Simulation summary

ZrHf2O6 (space group P-3m1); DFT (r2SCAN); calculated E_g (direct): 4.195 eV
NbTi2CN2 (space group Amm2); DFT (r2SCAN); lattice parameter a: 4.333 angstrom; lattice constant b: 4.330 angstrom; unit-cell parameter c: 12.98 angstrom; mass per unit volume: 6.236 g/cm^3; mean nearest-neighbor separation: 2.136 angstrom; distance from carbon to the closest atom in its first coordination shell: 2.128 angstrom
10H-silicon carbide (space group P3m1); Tersoff (force field); volume per atom: 9.8 Å^3/atom [observed: volume 10.34 Å³/atom (diffraction)]
NbPS (space group Immm), +0.5% strain applied along the [100] axis; DFT-PBEsol; average DOS within approximately ±0.2 eV of the Fermi level: 0.593 states/eV per atom; strain-induced change in total energy: 0.141 meV atom⁻¹; σ (uniaxial, tension positive): 0.742 GPa
Cs3BrI2 (space group I4/mmm), (001) plane strained biaxially by -2.25%, remaining dimensions unchanged; DFT (r2SCAN); calculated E_g (direct): 4.490 eV
AgRu (space group Cmmm); DFT-PBEsol; lattice parameter a: 2.756 angstrom; lattice constant b: 4.566 angstrom; unit-cell parameter c: 4.814 angstrom; mass per unit volume: 11.46 g/cm^3; mean nearest-neighbor separation: 2.667 angstrom
MgCl2, sheet; DFT (LDA); mean 2D Young's modulus: 40.81 N/m
Pb2Hg3SiCl18, two-dimensional crystal; DFT (r2SCAN); electron affinity: 6.20 eV
Cd2B2O5 (cadmium pyroborate) (space group P-1), (010) plane strained biaxially by +1.5%, remaining dimensions unchanged; DFT-PBE; calculated E_g (direct): 2.314 eV
Ag3Ca3SbPAs (space group P-6), under biaxial strain of -1% in the (0001) plane; SevenNet-0 (machine-learned potential); strain-induced change in total energy: 1.069 meV atom⁻¹; direction-averaged in-plane stress σ_ip (positive for tension): -0.775 GPa
AlGaBi2 (space group P4/mmm); r²SCAN+SOC; average DOS within approximately ±0.2 eV of the Fermi level: 0.520 states/eV per atom
VTlP2Br2 (space group P-6m2); PBE+D3(BJ); formation energy: -0.36 eV/atom
FeNa2S2O8 (space group C2/c); DFT (r2SCAN); maximum local spin moment: 3.690 μ_B
TiSi2N4 (space group Cc); DFT-PBE; volume per atom: 10.6 Å^3/atom
SbInSeTe2, two-dimensional crystal, lattice fixed to that of SbBiSeTe2; HSEsol (remark: doubtful); ionisation energy: 5.52 eV
Al8C3Si3 (space group Cm), under biaxial strain of +1% in the (001) plane; DFT-PBEsol; volume per atom: 15.0 Å^3/atom